Computed values

| Formula | Symmetry | System | Functional | Remark | Result | expt. |
|---|---|---|---|---|---|---|
| MgPb₃S₂Se₂ | Pmm2 | - | PET-OMAD-S (machine-learned potential) | - | V/N 25.2 A^3/atom | - |
| CaAg₂ | Imma | ε_biax = +3% in the (010) plane | DFT-PBEsol | - | lowest zone-center optical phonon frequency (negative if imaginary) 58.26 cm^-1 | - |
| InBiS | C2/m | - | r²SCAN+D3(BJ) | - | V/N 30.1 A^3/atom | - |
| D022 TaPd₃ | I4/mmm | under biaxial strain of +3% in the (001) plane, other dimensions fixed | EAM (force field) | without LO-TO splitting | highest optical phonon frequency at Γ 160 cm^-1 | - |
| W₃Rh | Immm | - | DFT-HSE06 | doubtful: it includes the strain energy of another functional's geometry | formation energy 0.17 eV per atom | - |
| RbAg₂AuS₂ | C2/m | ε_biax = +0.8% in the (010) plane | DFT-PBEsol | - | lowest zone-center optical phonon frequency (negative if imaginary) 45.49 cm^-1; ε∞ (isotropic average) 5.566; mean long-wavelength refractive index 2.359 | - |
| AlBN₂ | R3m | +1.6% strain applied along the [0001] axis | HSE06+BSE | - | 589 nm refractive index with excitonic contributions included 2.281 | - |
| La₂CrCoO₆ | R3̄ | - | mBEEF | doubtful: it includes the strain energy of another functional's geometry | energy of mixing ΔE_mix (reference states: LaCoO₃ and LaCrO₃, both in space group R3̄c) 105.0 meV/atom | - |
| InGaSTe | Pm | -1% biaxial strain in the (001) plane | DFT-PBEsol | - | cell parameter a 4.753 angstrom; lattice constant b 4.012 angstrom; lattice parameter c 10.65 angstrom; calculated density 5.627 g/cc; avg. NN distance rNN 2.535 angstrom; shortest S–neighbor distance in the first coordination shell 2.336 angstrom | - |
| SrAg2GaGe | Imm2 | - | DFT-r2SCAN | - | D(E) averaged from about 0.2 eV below to about 0.2 eV above EF 0.355 states/eV per atom | - |
| InAlGa₂O₆ | Cm | - | DFT-r2SCAN | - | V/N 11.0 A^3/atom | - |
| alpha-lead dioxide | Pbcn | -1% strain applied along the [100] axis | vdW-DF3-opt2 | - | strain energy 0.337 meV/atom; axial stress under uniaxial loading (tensile positive) -0.727 GPa | - |
| chromium(III) chloride | R3̄c | in the MoCl₃ lattice | DFT (LDA) | - | largest local spin magnetic moment μ_spin 2.649 μB | CrCl3 (R-3): ordered moment 2.86 μB (for Cr, at 5.5 K, by neutron diffraction, on a single crystal) |
| Cs3Ag2Cl2Br3 | I4/mmm | +2% uniaxial strain along [110], other dimensions held | CHGNet 0.3.0 (machine-learned potential) | - | strain energy 1.176 meV/atom; axial stress under uniaxial loading (tensile positive) 0.466 GPa | - |
| ordered Zr₀.₇₅Ti₀.₂₅S₂ | R3̄m | - | SCAN | doubtful: it includes the strain energy of another functional's geometry | formation energy -1.72 eV per atom | - |
| InSnF₅ | Immm | - | DFT-r2SCAN | - | cell parameter a 4.121 angstrom; lattice parameter c 9.090 angstrom; calculated density 3.798 g/cc; avg. NN distance rNN 2.056 angstrom; shortest F–neighbor distance in the first coordination shell 1.937 angstrom; maximum first-shell F–neighbour separation r_max 2.061 angstrom | - |
| In₂Ga₃AlP₆ | Pmm2 | - | DFT-PBEsol | - | theoretical minimum direct energy gap 1.185 eV | - |
| RbAgCdTe2 | I-4m2 | - | r²SCAN+D4 | - | V/N 32.1 A^3/atom | - |
| Mg₂OS | Pmmn | ε_biax = -0.8% in the (001) plane | r²SCAN+D3(BJ) | - | strain energy 1.368 meV/atom; ⟨σ∥⟩ (tension positive) -1.919 GPa | - |
| Y₂SbTe | C2/m | - | DFT-r2SCAN | - | D(E) averaged from about 0.4 eV below to about 0.4 eV above EF 0.392 states/eV per atom | - |
| CaAg₂Se₂ | P3̄m1 | - | DFT-PBEsol | without LO-TO splitting | highest optical phonon frequency at Γ 190 cm^-1 | - |
| Ba2SrLa3Ca6 | I4mm | - | optB86b-vdW | - | D(E) averaged from about 0.4 eV below to about 0.4 eV above EF 1.585 states/eV per atom | - |
| magnesium silver antimonide | F4̄3m | - | DFT-PBEsol | - | room-temperature resistivity 23.9 micro-ohm cm | - |
| Cl₃F | Cmc2₁ | - | PBEsol+D3 | without LO-TO splitting | highest optical phonon frequency at Γ 516 cm^-1 | - |